Calculated properties

crystal  symmetry  case  experiment  theory  remark  result
HfSn2PtS8  P3m1  +1.2% biaxial strain in the (0001) plane  -  TM  -  onset energy of strong light absorption (abs. coeff. 10/μm) 1.892 eV; spectral reflectance at 589 nm 36.21 %; optical constant n at 589 nm 3.828; extinction coefficient k at 589 nm 0.832; optical constant n at 193 nm 2.447; extinction coefficient k at 193 nm 1.877
cubic Ga2RuIr  Fm-3m  -  -  TASK  -  D(E) averaged from about 0.2 eV below to about 0.2 eV above E_F 0.236 states/eV per atom
orthorhombic Zr2Co2Au  Immm  -  -  r2SCAN meta-GGA  doubtful: the cells may be in different spin or electronic states, so their differences needn't come from the stated change  density ρ 10.02 g/cc; average nearest-neighbor distance 2.445 Å; a 4.240 Å; lattice parameter b 5.275 Å; unit-cell parameter c 7.366 Å; average nearest-neighbor distance at the 4-coordinate Au site 2.627 Å
trigonal InAl3P3As  P3m1  -  -  mBEEF  -  V/N 22.3 Å3/atom
tetragonal Au2In4Sn  I4mm  -  -  PET-OMAD-S (machine-learned potential)  -  V/N 22.7 Å3/atom
tetragonal CsRbMnCl4Br2  I-4m2  lattice parameters set to CsKMnCl4Br2 values  -  DFT (PBEsol)  -  largest local spin magnetic moment μ_spin 2.832 μB
trigonal TiCuAgF8  P3m1  under an applied pressure of 4 GPa  -  DFT (PBEsol)  -  spin polarization around the Fermi energy -19.43 %
tetragonal Li2BeSnSe4  I-4  -  -  rev-vdW-DF2  -  V/N 23.1 Å3/atom
cubic Cs3ReH6  Fm-3m  -  -  r2SCAN meta-GGA  -  net magnetization 0.20 Bohr magnetons per atom
tetragonal niobium arsenide  I4_1md  -  volume 17.39 Å³/atom (diffraction)  WC  -  V/N 17.2 Å3/atom
hexagonal titanium(II) sulfide  P-6m2  under an applied pressure of 16 GPa  -  LAK  -  calculated electronic band gap 0.00 eV
TiNbSb  I4mm  -  -  vdW-DF-cx  -  stiffness matrix element C13 91.87 GPa; stiffness matrix element C33 293.1 GPa; stiffness matrix element C44 79.10 GPa; ν_VRH 0.269; polycrystalline longitudinal sound velocity 5.697 km s⁻¹; aggregate shear-wave velocity V_S 3.201 km s⁻¹